Q: What does DD-RSH-CAM with spin-orbit coupling give for monoclinic Sr2BiTaO6 (P2_1/c)?
A: The computed band gap is 3.60 eV.

Q: What does HSE give for wurtz-stannite Cu2ZnSiS4?
A: The computed band gap is 2.64 eV.
In the lab, Cu2ZnSiS4 (Pmn21) shows an optical gap of 3.25 eV (orthorhombic wurtz-stannite, optical band edge).

Task: estimate the HSE result for hexagonal Sr3AsN (P6_3/mmc).
Answer: computed band gap 1.23 eV

Q: What does r²SCAN give for tetragonal SrRh2Ga2 (I4/mmm)?
A: The computed band gap is 0.00 eV.

Q: What does r²SCAN give for Ca3Hg4Po (R3m)?
A: The computed band gap is 0.00 eV.

Task: estimate the r2SCAN+rVV10 result for YHI (R-3m).
Answer: computed band gap 0.00 eV

Q: What does r2SCAN+rVV10 give for rhombohedral TiSnO3 (R3m)?
A: The computed band gap is 1.82 eV.
Experimentally, TiSnO3 (R-3) has a band gap of 1.82 eV (powder, diffuse reflectance).

Q: What does r²SCAN give for rhombohedral TiTaRu2 (R-3m)?
A: The computed band gap is 0.00 eV.

Q: What does r²SCAN give for orthorhombic CuF2 (Pbca)?
A: The computed band gap is 1.68 eV.

Task: estimate the optB88-vdW result for orthorhombic SnI2 (Pnma).
Answer: computed band gap 1.86 eV
Experiment gives SnI2 (C2/m) a band gap of 2.4 eV.

Q: What does HSE give for KC2O3F3 (Pm)?
A: The computed band gap is 7.81 eV.

Q: What does HSE give for LaZnSbO (P4/nmm)?
A: The computed band gap is 0.61 eV.